First-principles data

MnV₂Se₃ (#194)
functional: r2SCAN meta-GGA
atomic volume: 19.1 Å^3/atom

Li4HgCdSn2S8 (P1)
functional: r²SCAN+rVV10
atomic volume: 23.1 Å^3/atom

Tl₂TiO₅ (#62)
functional: r²SCAN+rVV10
atomic volume: 13.3 Å^3/atom

Sr₂La₂NiO₇ (#5)
functional: HSEsol
atomic volume: 13.2 Å^3/atom

GdBi₃₁O₁₆Se₃₁S (#99)
functional: r²SCAN+rVV10
atomic volume: 23.8 Å^3/atom

Hg₂(S₃)(SO₄) (#2)
functional: r²SCAN+rVV10
atomic volume: 17.9 Å^3/atom

Mo₁₆Ga₅Al₇B₁₆ (#35)
functional: r2SCAN meta-GGA
atomic volume: 11.4 Å^3/atom

Ag₃In₂(PO₄)₃ (#167)
functional: HSE06 hybrid DFT
atomic volume: 14.0 Å^3/atom

PdBi (#194)
functional: r²SCAN+rVV10
atomic volume: 22.3 Å^3/atom
lab value: volume 22.04 Å³/atom (diffraction)

Ca4CdS5 (R-3m)
functional: r2SCAN meta-GGA
atomic volume: 22.5 Å^3/atom

Ra₂PtAu₂ (#63)
functional: r2SCAN meta-GGA
atomic volume: 30.9 Å^3/atom

Y₃SbO₆ (#15)
functional: HSE06 hybrid DFT
atomic volume: 15.1 Å^3/atom

Lu₅CdSc₅SiO₁₈ (#7)
functional: r²SCAN0
atomic volume: 12.4 Å^3/atom

K2Cu2SnO4 (C2/c)
functional: r2SCAN meta-GGA
atomic volume: 19.7 Å^3/atom

YHf₂N₃ (#186)
functional: DFT (PBEsol)
atomic volume: 12.2 Å^3/atom

VSbO5 (Cc)
functional: r²SCAN+U
atomic volume: 10.9 Å^3/atom